Computed values

crystal, symmetry, case, method, remark, result, measured
Pb₄Cd₂SnTe₇, R3m, -, PBEsol, -, lattice constant a 4.455 Å; lattice constant c 76.06 Å; density 7.869 g/cm³; mean distance to the nearest neighbour 3.115 Å, -
Sb2Se2Te, R3m, +2.4% uniaxial strain along [1-100], r2SCAN+D3(BJ), -, lattice constant a 4.181 Å; lattice constant c 29.25 Å; density 6.042 g/cm³; mean distance to the nearest neighbour 2.893 Å; shortest distance from Te to its first shell of neighbours 2.962 Å; longest distance from Te to its first shell of neighbours 2.967 Å, "unstrained Sb2Se2Te (R3m): a = 4.112, c = 29.495 Å (diffraction)"
sphalerite-type cadmium(II) selenide, -, -, HSE06, -, lattice constant a 6.144 Å; density 5.481 g/cm³; mean distance to the nearest neighbour 2.660 Å; mean distance from Cd to its 4 nearest neighbours 2.661 Å, "a = 6.05 Å (β (cubic)), density 5.66 g/cm³ (zinc blende)"
In₂Al₄P₃Sb₃, P3m1, (112̄0) plane strained biaxially by -1%, r2SCAN, -, lattice constant a 4.186 Å; lattice constant c 20.52 Å; density 4.208 g/cm³; mean distance to the nearest neighbour 2.485 Å; shortest distance from Al to its first shell of neighbours 2.347 Å; longest distance from Al to its first shell of neighbours 2.642 Å, -
chalcopyrite silver indium diselenide, -, "ε_[110] = -4.5%, uniaxial", HSE06, -, lattice constant a 6.032 Å; lattice constant c 12.26 Å; density 5.673 g/cm³; mean distance to the nearest neighbour 2.610 Å; shortest distance from Se to its first shell of neighbours 2.595 Å; longest distance from Se to its first shell of neighbours 2.656 Å, "unstrained AgInSe2 (chalcopyrite, I-42d): a = 6.1, c = 11.68 Å, density 5.8 g/cm³"
SiSe₂ (silicon(IV) selenide), I4̄2d, pressure: 6 GPa, r2SCAN, -, lattice constant a 5.303 Å; lattice constant c 9.489 Å; density 4.631 g/cm³; mean distance to the nearest neighbour 2.259 Å; shortest distance from Se to its first shell of neighbours 2.259 Å; longest distance from Se to its first shell of neighbours 2.259 Å, SiSe2 (Ibam) at ambient pressure: density 3.65 g/cm³
BaSrPdAg, Amm2, -2% biaxial strain in the (001) plane, r2SCAN, -, lattice constant a 4.677 Å; lattice constant b 4.351 Å; lattice constant c 12.06 Å; density 5.942 g/cm³; mean distance to the nearest neighbour 3.076 Å; shortest distance from Sr to its first shell of neighbours 3.244 Å, -
PbGe₃Si, Imm2, "ε_[010] = +3%, uniaxial", r2SCAN, -, lattice constant a 4.114 Å; lattice constant b 4.262 Å; lattice constant c 29.45 Å; density 5.829 g/cm³; mean distance to the nearest neighbour 2.518 Å; shortest distance from Ge to its first shell of neighbours 2.481 Å, -
CoRuF₆, R3̄, pressure: 3 GPa, r2SCAN, -, lattice constant a 4.846 Å; lattice constant c 13.63 Å; density 4.922 g/cm³; mean distance to the nearest neighbour 1.937 Å; mean distance from the Ru site to its 6 nearest neighbours 1.931 Å, -
GeSi₁₀C, P3m1, (0001) plane strained biaxially by -2%, r2SCAN, -, lattice constant a 3.676 Å; lattice constant c 18.60 Å; density 2.788 g/cm³; mean distance to the nearest neighbour 2.224 Å; shortest distance from C to its first shell of neighbours 1.912 Å; longest distance from C to its first shell of neighbours 1.912 Å, -
CsBr₃ (caesium tribromide), R3̄m, -, r2SCAN, -, lattice constant a 6.516 Å; lattice constant c 12.47 Å; density 4.050 g/cm³; mean distance to the nearest neighbour 2.840 Å, -
SnPbGe3Si3, Pm, -2% biaxial strain in the (001) plane, r2SCAN, -, lattice constant a 5.756 Å; lattice constant b 4.038 Å; lattice constant c 8.342 Å; density 5.378 g/cm³; mean distance to the nearest neighbour 2.454 Å; shortest distance from Pb to its first shell of neighbours 2.639 Å, -
HfSnS₄, I4̄, -, r2SCAN, -, lattice constant a 5.814 Å; lattice constant c 10.38 Å; density 4.028 g/cm³; mean distance to the nearest neighbour 2.395 Å, -
tetragonal stannous oxide, -, -, r2SCAN+rVV10, -, lattice constant a 3.793 Å; lattice constant c 4.764 Å; density 6.527 g/cm³; mean distance to the nearest neighbour 2.216 Å; mean distance from Sn to its 4 nearest neighbours 2.216 Å, "a = 3.796 Å (litharge type (B10)), density 6.446 g/cm³ (tetragonal, 273 K)"
In₄GaAs₄Sb, I4̄m2, (001) plane strained biaxially by -0.75%, r2SCAN, -, lattice constant a 4.289 Å; lattice constant c 30.83 Å; density 5.566 g/cm³; mean distance to the nearest neighbour 2.617 Å; shortest distance from Ga to its first shell of neighbours 2.518 Å; longest distance from Ga to its first shell of neighbours 2.518 Å, -
trigonal silver fulminate (AgNCO), R-3, -, r2SCAN, doubtful: two programs disagree under PBEsol, lattice constant a 15.57 Å, "a = 15.427, c = 5.726 Å (trigonal, single crystal, X-ray diffraction)"